First-principles data

## CdCl2-type FeCl$_2$
PBE0 results
ε$_∞$: 2.93

## cubic BaZrO$_3$
r2SCAN results
remark: the highest of several
LO(Γ) frequency: 691 cm⁻¹

## Gd$_3$Ga$_5$O$_{12}$ garnet
rev-vdW-DF2 results
remark: in its own antiferromagnetic order
net spin moment: 0.00 Bohr magnetons per atom

## GdB6 (Pm-3m)
B3LYP results
cell volume per atom: 9.9 Å3/atom
observed: volume 9.93 Å³/atom (diffraction)

## K$_2$Ce(PO$_4$)$_2$ (I4$_1$/amd)
RPBE results
cell volume per atom: 17.1 Å3/atom
observed: volume 15.86 Å³/atom (diffraction)

## YVO$_4$ (I4$_1$/amd), at the r2SCAN geometry
CAM-B3LYP results
calculated min. direct gap: 7.63 eV
observed: band gap 3.8 eV

## α-Bi$_2$Mo$_3$O$_{12}$
optB88-vdW results
cell volume per atom: 14.2 Å3/atom
observed: volume 14.13 Å³/atom (296 K, diffraction)

## CaTe$_2$O$_5$ (P2$_1$/c)
B3LYP results
cell volume per atom: 18.6 Å3/atom
observed: volume 16.87 Å³/atom (293 K, diffraction)

## K$_2$PdSe$_{10}$ (Pbam)
r2SCAN-L results
lattice constant a: 8.459 Å
lattice constant b: 16.674 Å
lattice parameter c: 11.117 Å

## chalcopyrite CdSiAs$_2$ (I$\bar{4}$2d), at the r2SCAN geometry
TASK results
calculated energy gap: 1.73 eV
observed: band gap 1.55 eV (chalcopyrite, 298 K, direct)

## α-Hf
OFR2 results
effective isotropic shear modulus μ: 60.7 GPa
polycrystalline Young's modulus E: 155 GPa
isotropic transverse contraction ratio: 0.274
elastic stiffness coefficient c$_{11}$: 195 GPa
elastic stiffness coefficient c$_{12}$: 74.1 GPa
elastic stiffness coefficient c$_{13}$: 70.6 GPa
observed: shear modulus 55.8 GPa (single crystal, Hill average of measured single-crystal constants), Young's modulus 137 GPa (alpha, hcp, 293 K), Poisson's ratio 0.26 (hcp, 298 K), C11 181.1 GPa (α, hcp, single crystal, 298 K, adiabatic), C12 77.2 GPa (α, hcp, single crystal, 298 K, adiabatic), C13 65.8 GPa (hcp, single crystal, 73 K, contains 4.1 mass% Zr)

## LiYbW$_2$O$_8$ (P2/c)
PBE+U results
calculated energy gap: 0.00 eV